DFT results

With PBE+D4, we obtain for ordered Ga0.4Al0.6Sb (I-4m2) a calculated bandgap of 0.67 eV. With HSE06@PBE, we obtain for NaBH8O7 (P-1) ((001) in-plane biaxial strain of +2%) a calculated bandgap of 6.26 eV. Calculations on indium monosulfide (P63/mmc) (using the InSe cell parameters) with HSE06@PBE yield a calculated bandgap of 1.10 eV. In experiments on unstrained InS (orthorhombic, Pnnm), the band gap is 1.9 eV. With DFT (PBE), we obtain for a 2D slab of Sn2SO (+1% in-plane biaxial strain) a calculated bandgap of 1.60 eV. Calculations on Cr3WO12 (Pm) ((001) in-plane biaxial strain of +1.2%) with vdW-DF yield a calculated bandgap of 1.09 eV. Calculations on CdZn3O4 (Cm) (+1% uniaxial strain along [100]) with GLLB-SC yield a calculated bandgap of 1.65 eV. Experiment gives CdZn3O4 (alloy, P63mc) a band gap of 2.46 eV (film, near-band-edge luminescence). With PBEsol0, we obtain for marcasite-type OsP2 (Pnnm) a calculated bandgap of 2.17 eV. In the lab, OsP2 (Pnnm) shows a band gap of 1.2 eV (C18). With DFT-LDA, we obtain for ordered Ta0.25Nb0.75Se2 (P2/m) (uniaxial strain ∥ [100]: -1.5%) a calculated bandgap of 0.00 eV. Calculations on WNbSe4 (P-3m1) with r²SCAN+D3(BJ) yield a calculated bandgap of 0.00 eV. With HSE06@PBE, we obtain for ZnCd2MgO4 (Pm) (+5.4% shear, axes [100] and [010]) a calculated bandgap of 2.02 eV. Calculations on monoclinic WO3 (P21/c) (+2.4% biaxial strain in the (100) plane, other dimensions held) with DFT (PBEsol) yield a calculated bandgap of 1.38 eV. Measurements on unstrained WO3 (monoclinic, P21/c) find a band gap of 2.8 eV. Calculations on MoTiSi4 (P2/c) with r2SCAN meta-GGA yield a calculated bandgap of 0.00 eV. Calculations on matlockite-type BaFCl (P4/nmm) (at a pressure of 0.5 GPa) with PBEsol+D3 yield a calculated bandgap of 5.65 eV. With GFN1-xTB (tight binding), we obtain for MoW2TiS8 (P3m1) (uniaxial strain ∥ [11-20]: +1.5%) a calculated bandgap of 0.00 eV. With PBE+D3, we obtain for Ga3PAs2 (Cm) (uniaxial strain ∥ [010]: -2%) a calculated bandgap of 0.59 eV. With DFT-LDA, we obtain for α-tin monoselenide (remark: doubtful: the k-points may have missed a band edge, or a crossing of bands) a calculated bandgap of 0.36 eV. In experiments on it, the band gap is 0.9 eV (orthorhombic).